Lu2In (space group P63/mmc) (on the lattice of Y2In) was studied in DFT-HSE06, where its calculated band gap equals 0.00 eV.
Within HISS, IrY (space group P6<sub>3</sub>/mmc, no. 194) (at the lattice parameters of LaIr) is found to have a mean Fermi velocity of 3.665 10⁵ m/s.
BSi<sub>2</sub>As (space group I-42d, no. 122) (4.5 GPa) was studied in vdW-DF3-opt2, where its lowest optical phonon at the zone centre (negative if imaginary) equals 142.2 cm⁻¹.
ZnLuMg (space group P-62m, no. 189) was studied in PET-OMat-S (machine-learned potential), where its shear modulus (Hill average) equals 19.32 GPa, its Young's modulus (Hill average) equals 51.79 GPa, its elastic constant C11 equals 84.21 GPa, its elastic constant C12 equals 33.79 GPa, its elastic constant C13 equals 52.26 GPa and its elastic constant C33 equals 52.89 GPa.
Within DFT-PBEsol, HfCd<sub>2</sub>O<sub>4</sub> (space group C2/m, no. 12) (remark: doubtful: two programs disagree under PBEsol) is found to have a Poisson's ratio (Hill average) of 0.314, a longitudinal speed of sound in a polycrystal of 3.943 km/s, a transverse speed of sound in a polycrystal of 2.054 km/s and an elastic Debye temperature of 287.8 K.
NbSe<sub>2</sub>Br<sub>2</sub> (space group P-1, no. 2) was studied in rev-vdW-DF2, where its formation energy equals -0.91 eV/atom.
BeK<sub>2</sub>Rb<sub>2</sub>As<sub>2</sub> (space group R-3m, no. 166) was studied in DFT-PBEsol, where its elastic constant C33 equals 39.77 GPa, its elastic constant C44 equals 3.16 GPa, its highest zone-centre vibration of the computed cell equals 776.0 cm⁻¹, its Poisson's ratio (Hill average) equals 0.325, its longitudinal speed of sound in a polycrystal equals 3.035 km/s and its transverse speed of sound in a polycrystal equals 1.546 km/s.
Within DFT-PBEsol, TaTiMo2P4 (space group Amm2) (remark: without LO-TO splitting) is found to have a highest zone-center phonon of 429 cm-1.
Within DFT-PBEsol, BaKSeCl (space group P4/mmm, no. 123) is found to have a shear modulus (Hill average) of 16.40 GPa, a Young's modulus (Hill average) of 41.54 GPa, an elastic constant C11 of 54.42 GPa, an elastic constant C12 of 29.89 GPa and an elastic constant C13 of 8.91 GPa.
Al<sub>3</sub>Ru<sub>2</sub> (space group I4/mmm, no. 139) was studied in DFT-PBEsol, where its resistivity at 300 K equals 8.8 μΩ cm.
RuV<sub>5</sub> (space group Cmmm, no. 65) was studied in DFT-PBEsol, where its volume equals 12.9 Å³/atom.
paraelectric Al<sub>2</sub>BaO<sub>4</sub> (uniaxial strain ∥ [1-100]: -1.5%) was studied in DFT-HSE06, where its lowest optical phonon at the zone centre (negative if imaginary) equals 48.72 cm⁻¹.
Within GW (G0W0 from r²SCAN), ordered Sn<sub>0.75</sub>Ge<sub>0.25</sub>O<sub>2</sub> (space group Pmmm, no. 47) is found to have a calculated smallest direct gap of 2.890 eV.
Within DFT-PBEsol, GaKGe (space group P6<sub>3</sub>/mmc, no. 194) is found to have a volume of 27.5 Å³/atom.
Experimentally, unstrained Al2MgO4 (cubic spinel, Fd-3m) has a highest zone-centre phonon of 768 cm⁻¹ (single crystal, confocal Raman). Al<sub>2</sub>MgO<sub>4</sub> spinel (space group Fd-3m, no. 227) (uniaxial strain ∥ [111]: -3%) was studied in DFT-PBEsol (remark: without LO-TO splitting), where its highest zone-center phonon equals 762 cm-1.
ordered PtS<sub>1.5</sub>Te<sub>0.5</sub> (space group P3m1, no. 156) (+3% biaxial strain parallel to (0001)) was studied in optB88-vdW, where its density of states within about 0.2 eV of the Fermi level equals 0.293 states/eV per atom, its energy relative to the unstrained cell equals 16.50 meV/atom and its mean in-plane stress, positive in tension equals 4.366 GPa.
BaCdO2 (space group P3121) was studied in SCAN+rVV10, where its formation energy equals -2.06 eV/atom.
Within DFT-r2SCAN, HgZn<sub>2</sub>S<sub>3</sub> (space group I2<sub>1</sub>2<sub>1</sub>2<sub>1</sub>, no. 24) is found to have a volume of 19.4 Å³/atom.
Within DFT-PBEsol, Ga<sub>2</sub>Co (space group P4/mmm, no. 123) (+2% biaxial (110) strain at constant perpendicular cell length) is found to have a density of states within about 0.2 eV of the Fermi level of 0.565 states/eV per atom, a mean Fermi velocity of 5.123 10⁵ m/s, a Drude plasma energy (mean over directions) of 5.669 eV, a resistivity times mean free path, ρλ (mean over directions) of 9.408 10⁻¹⁶ Ω m², an energy relative to the unstrained cell of 11.50 meV/atom and a mean in-plane stress, positive in tension of 6.010 GPa.
GaAl2As2Sb (space group Imm2) was studied in PBEsol+D3(BJ), where its hole mass (harmonic mean over directions) equals 0.181 m_e.
Ga7As4Sb3 (space group R3m) (at 4 GPa) was studied in DFT-PBEsol, where its volume equals 23.7 Å³/atom.
BaCaBeSb2 (space group Cmc21) (-1.6% biaxial strain in the (100) plane) was studied in DFT-HSE06, where its calculated smallest direct gap equals 0.693 eV.
Li<sub>4</sub>NCl (space group R-3m, no. 166) (+0.5% biaxial strain parallel to (0001)) was studied in GLLB-SC (remark: doubtful), where its hole mass (harmonic mean over directions) equals 1.341 m_e.
Within AM05, Ga<sub>2</sub>CdSe<sub>4</sub> (space group P-42m, no. 111) is found to have a formation energy of -0.59 eV/atom.
As measured, Lu2O3 (I213) at ambient pressure has a volume of 13.94 Å³/atom (diffraction). Within DFT-r2SCAN, Lu<sub>2</sub>O<sub>3</sub> (space group P-3m1, no. 164) (8 GPa) is found to have a volume of 12.1 Å³/atom.
CSi<sub>3</sub> (space group Cm, no. 8) was studied in DFT-PBEsol, where its density of states within about 0.2 eV of the Fermi level equals 0.124 states/eV per atom.
Experimentally, GaP (F-43m) has a formation enthalpy of -0.52 eV/atom (298 K). GaP (space group P42/mnm) was studied in DFT-PBEsol, where its formation energy equals -0.32 eV/atom.
In<sub>6</sub>N<sub>2</sub>AsPSb<sub>2</sub> (space group Cm, no. 8) was studied in WC (remark: doubtful: it includes the strain energy of another functional's geometry), where its energy of mixing from In3NAsSb and In3NPSb in the P3m1 structure equals 0.187 meV/atom.
Within DFT-r2SCAN, LaY<sub>2</sub>Mg<sub>3</sub> (space group P4/mmm, no. 123) (remark: without LO-TO splitting) is found to have a highest zone-center phonon of 223 cm-1.
Zn<sub>2</sub>RuY (space group I4/mmm, no. 139) was studied in DFT-r2SCAN, where its volume equals 16.7 Å³/atom.
Within DFT-PBEsol, ordered In<sub>0.5</sub>Ga<sub>0.5</sub>P<sub>0.5</sub>As<sub>0.5</sub> (space group Pmm2, no. 25) (under uniaxial strain of -3.6% in the [001] direction, other dimensions fixed) is found to have a calculated smallest direct gap of 0.498 eV.
Within DFT-HSE06, NaLiSe (space group R-3m) is found to have a calculated smallest direct gap of 3.529 eV.